Computed values

IrSe2 [Pa-3]; PBE; volume 19 Å³/atom; vs lab value: IrSe2 (Pnma): volume 19.35 Å³/atom (diffraction)
Mn₂O₅Se [P2₁/m, #11]; r2SCAN+U+rVV10; net magnetic moment 0.0 μB/atom
Pd₂MnF₆ [P4₂/mnm, #136]; r2SCAN+U; volume 14 Å³/atom
Rh₃Fe [I4/mmm, #139]; r2SCAN; largest atomic moment 3.37 μB; magnetisation 0.00 T; size of the spin polarisation at Fermi level 0.0 %; lead of parallel spins over the best other order -40 meV per magnetic atom
Na3MgVO5 [C2/m]; HSE06; theoretical band gap 3.4 eV
Ni₅O₆ [C2/m, #12]; r2SCAN; density 6.21 g/cm³; cohesive energy 4.77 eV/atom
BaMnSb2 [I4/mmm]; r2SCAN; density 5.84 g/cm³; cohesive energy 3.40 eV/atom
K2VO2(AsO4) [P1]; G₀W₀@r2SCAN, before the exciton; theoretical band gap by G0W0, before the exciton 5.66 eV
(NH4)2S4 [P21212]; r2SCAN+rVV10; volume 14 Å³/atom
Pd₂RuNb [P4/mmm, #123]; r2SCAN; volume 15 Å³/atom
BeC₄O [P3m1, #156]; PBE; net magnetic moment 0.0 μB/atom
LaCa₄SbTe₄ [I4/m, #87]; r2SCAN; density 4.65 g/cm³; energy above competing phases 33 meV/atom; cohesive energy 4.20 eV/atom
lakargiite (calcium zirconium trioxide); r2SCAN; theoretical band gap 4.6 eV
LaI₂ (lanthanum diiodide) [P6₃/mmc, #194]; r2SCAN+rVV10; net magnetic moment 0.0 μB/atom
TiAl₃ZnN₅ [R3m, #160]; HSE06; net magnetic moment 0.0 μB/atom
CdCeF₆ [P4₂/m, #84]; r2SCAN+rVV10; net magnetic moment 0.0 μB/atom
RhLi₃Si [R3m, #160]; r2SCAN+rVV10; theoretical band gap 0.0 eV
In2Te3 [Pnnm]; r2SCAN+rVV10; density 5.60 g/cm³; energy above competing phases 42 meV/atom; cohesive energy 2.94 eV/atom; vs lab value: In2Te3 (F-43m): density 5.8 g/cm³, cohesive energy 2.72 eV per atom (heats of formation)
VBN2 [R3m]; r2SCAN; formation energy -0.9 eV/atom
Tc₃P [I4̄2m, #121]; r2SCAN; volume 14 Å³/atom
SnPtY [P6̄2m, #189]; r2SCAN; formation energy -1.2 eV/atom
NbEuLi₂O₂N₂ [Fmm2, #42]; r2SCAN; largest atomic moment 6.07 μB
LiV4O8 [Pm]; r2SCAN+U; volume 10 Å³/atom
Ra3BiO3Br3 [P21/m]; HSE06; theoretical band gap 4.7 eV